Calculated properties

Compound	Symmetry	Method	Computed electronic band gap [eV]	observed
rocksalt barium oxide	Fm3̄m, No. 225	HSE06	3.32	band gap 3.95 eV